DFT results

DFT (PBEsol) predicts that B1 AlN has a volume of 8.3 Å³ per atom. Measurements on AlN (P63mc) find a volume of 10.43 Å³/atom (diffraction).
PET-MAD-S 1.6+D3(BJ) (machine-learned potential) gives wurtzite GaN [P63mc] (-1% uniaxial strain along [0001]) a volume of 11.2 Å³ per atom. In experiments on unstrained GaN (P63mc), the volume is 11.52 Å³/atom (diffraction).
DFT (LDA) predicts that rock-salt ScN [Fm-3m] (at 20 GPa) has a density of states within about 0.2 eV of the Fermi level of 0.041 states/eV per atom.
DFT (PBE) gives ordered Mg0.5Zn0.5O [#8] (P3m1 ordering) an energy relative to the Pm order of -1.464 meV/atom.
HSE06@PBE predicts that Be2RbBO3F2 [#155] (at the lattice parameters of CsBe2BO3F2) has a calculated band gap of 7.44 eV. As measured, unstrained Be2RbBO3F2 (R32) has an optical gap of 8.18 eV (UV absorption edge).
DFT (PBE) predicts that CaFeZn [Pmc21] has a net moment of 0.00 μB per atom.
MS2 predicts that Bi2Y2Se3Te3 [#8] (under biaxial strain of -4.5% in the (100) plane) has a calculated smallest direct gap of 1.092 eV.
BLYP gives SnMnCs2Te4 [#70] (under uniaxial strain of +2.4% in the [010] direction) a volume of 47.0 Å³ per atom. Experiment gives unstrained SnMnCs2Te4 (Fddd) a volume of 41.67 Å³/atom (diffraction).
DFT (PBEsol) gives Ta2ZrHfO8 [#6] an energy of formation of -3.05 eV per atom.
DFT (PBE) gives Ti [Fm-3m] (+0.8% uniaxial strain along [110]) a volume of 17.3 Å³ per atom. Measurements on unstrained Ti (P63/mmc) find a volume of 17.66 Å³/atom (diffraction).
PET-OMat-S (machine-learned potential) predicts that Sc2O3 [#167] (under uniaxial strain of -2% in the [1-100] direction) has an energy relative to the unstrained cell of 3.262 meV/atom and a uniaxial stress, positive in tension of -4.336 GPa.
DFT (r2SCAN) gives KCu4As2 [R-3m] a density of states within about 0.2 eV of the Fermi level of 0.276 states/eV per atom.
r2SCAN+rVV10 predicts that Ni6FeMn [#65] (under biaxial strain of -1.5% in the (001) plane) has a net moment of 1.34 μB per atom.
GLLB-SC gives MgGeO2 [#99] (at 1.5 GPa) a mean electron mass of 0.53 electron masses.
DFT (PBE) gives a sheet of Bi2S3 an energy of formation of -0.35 eV per atom.
DFT (LDA) predicts that TiTaN2 [#123] (under biaxial strain of +2.4% in the (001) plane) has a volume of 10.2 Å³ per atom.
DFT (PBE) gives NiCo3Si8 [#166] (under biaxial strain of +2% in the (10-10) plane) a strain normal to the (10-10) plane of -1.739 %.
DFT (PBE) predicts that a sheet of GeSe (+1.5% biaxial strain in its plane) has a hole mass (harmonic mean over directions) of 0.291 m_e, an energy relative to the unstrained cell of 2.634 meV/atom and a mean in-plane stress, positive in tension of 0.689 N/m.
EAM (force field) predicts that PdCo4Fe5 [#123] (under biaxial strain of +0.5% in the (001) plane) (remark: doubtful: it relaxed to a cell whose proportions differ from the given one's by over 8%) has a volume of 11.7 Å³ per atom.
rVV10 gives a sheet of SnGeBi4Se8 (in-plane strain: +2.4%, biaxial) a calculated band gap of 0.00 eV.
DFT (PBE) predicts that SiC [Amm2] has a volume of 11.2 Å³ per atom. In experiments on SiC (R3m), the volume is 10.33 Å³/atom (diffraction).
LDA+U gives gaspéite (NiCO3) a largest spin moment on one atom of 1.667 μB. Measurements on it find an ordered moment of 1.9 μB (for Ni, at 4.5 K, by neutron diffraction, on a powder).
DFT (LDA) gives Ni2PdPtGe4 [#6] (under biaxial strain of +2% in the (001) plane) a density of states within about 0.2 eV of the Fermi level of 0.278 states/eV per atom.
DFT (r2SCAN) gives In4AgNi [#97] (under biaxial strain of +0.5% in the (001) plane) a density of states within about 0.2 eV of the Fermi level of 0.443 states/eV per atom, an energy relative to the unstrained cell of 0.448 meV/atom and a mean in-plane stress, positive in tension of 0.700 GPa.